First-principles data

Formula, Symmetry, Case, Theory, Remark, Result, observed
cubic barium stannate, -, with the lattice vectors of PbSnO3, PBE, -, mean distance to the nearest neighbour 2.236 Å; mean distance from the Ba site to its 12 nearest neighbours 2.921 Å, -
InGa3Te4, P3m1, -2% uniaxial strain along [1-100], PBE+D3(BJ), -, mean transverse strain 0.514 %, -
VBrCl, Cm, -, PBE+D3(BJ), -, lattice constant a 6.047 Å; lattice constant b 3.676 Å; lattice constant c 6.009 Å; density 4.138 g/cm³; mean distance to the nearest neighbour 2.510 Å; β of the conventional cell 91.80 °, -
WVO4, Cmmm, -, PBE, -, volume 10.9 Å³/atom, -
6R-lead iodide, -, -, r2SCAN0, -, calculated smallest direct gap 3.834 eV, "PbI2 (P-3m1): band gap = 2.55 eV (a direct gap, at about 4 K, from the exciton series)"
Sn2SSe, P4/mmm, -, PBEsol, -, volume 24.9 Å³/atom, -
SnMoSSe3, P3m1, -, PBEsol, doubtful: it includes the strain energy of another functional's geometry, formation energy -0.34 eV/atom, -
ZrNb2N3, I4/mmm, -, r2SCAN, -, formation energy -1.44 eV/atom, -
Ba2HfRuO6, Fm-3m, -, MACE-MPA-0 (machine-learned potential), -, formation energy -2.72 eV/atom, -
KSb2, Fd-3m, -, PBEsol, doubtful, density of states within about 0.2 eV of the Fermi level 0.844 states/eV per atom, -
CuGaI4, I-4, (001)-plane biaxial strain: +1.5%, PBEsol, -, calculated smallest direct gap 1.747 eV, -
tetragonal perovskite barium titanate, -, (001)-plane biaxial strain: +0.5%, PW91, -, calculated band gap 1.75 eV, unstrained BaTiO3 (P4mm): band gap = 3.05 eV (approximate value)
Cu2ScGaO4, P-3m1, -, rSCAN, doubtful, hole mass (harmonic mean over directions) 1.369 m_e, -
B3PAsSb, Imm2, -, LDA, -, lowest optical phonon at the zone centre (negative if imaginary) 139.0 cm⁻¹, -
PbNiCl4, C2/m, (100)-plane biaxial strain: -1.5%, rev-vdW-DF2, -, calculated band gap 0.99 eV, -
PbGe2SiO8, Cmmm, with the lattice vectors of SnGe2SiO8, PBEsol, without LO-TO splitting, highest zone-center phonon frequency 864 cm-1, -